DFT results

A (100) slab of SnSi2C3 [Imm2] (film 9.7 angstroms in thickness) was studied in rSCAN, where its ionization energy equals 5.34 eV. Within AM05, a neutral gold self-interstitial in gold (27-site supercell) (remark: doubtful: the k-mesh, or the interpolation on it, may be too coarse) is found to have a density of states within about 0.4 eV of the Fermi level of 0.287 states/eV per atom. Within DFT (r2SCAN), Mn substituting for Li in ferroelectric LiNbO3 [R3c] (1 in 8) (remark: doubtful: the moment doesn't fit the electron count, so bands are partly filled on this k-mesh) is found to have a net spin moment of the cell of 4.598 μB and a largest spin moment on one atom of 4.439 μB. A neutral In vacancy in α′-Ag3In [Pm-3m] (32-atom cell, Ag-rich) was studied in DFT (PBE) (remark: doubtful), where its formation energy equals 0.53 eV. Within DFT (PBEsol), a (100) slab of chromium aluminum arsenide (Cr2AlAs) [P2_1] (film 14.0 angstroms in thickness) is found to have a surface energy of 1.72 J/m². Td-tungsten ditelluride was studied in r2SCAN+D3(BJ), where its lattice constant a equals 3.502 Å, its lattice constant b equals 6.273 Å, its lattice constant c equals 14.24 Å, its density equals 9.323 g/cm³, its mean distance to the nearest neighbour equals 2.743 Å and its mean spacing of the layers equals 7.119 Å. Experimentally, WTe2 (Pmn21) has a = 3.496, b = 6.282, c = 14.073 Å (orthorhombic Td, earlier experimental lattice parameter, on the paper's own axes) and a density of 9.43 g/cm³ (orthorhombic, 298 K). vanadium niobium carbide (VNbC2) [P-6m2] was studied in DFT (PBEsol), where its elastic constant C12 equals 180.5 GPa, its elastic constant C13 equals 154.3 GPa, its elastic constant C33 equals 697.3 GPa, its elastic constant C44 equals 56.21 GPa and its largest spin moment on one atom equals 0.296 μB. The (110) surface of NiSi2 [Fm-3m] (3.8 Å film) was studied in DFT (PBE), where its mean distance to the nearest neighbour equals 2.312 Å, its distance between the film's outermost nuclei equals 2.074 Å and its shortest distance between two atoms equals 2.312 Å.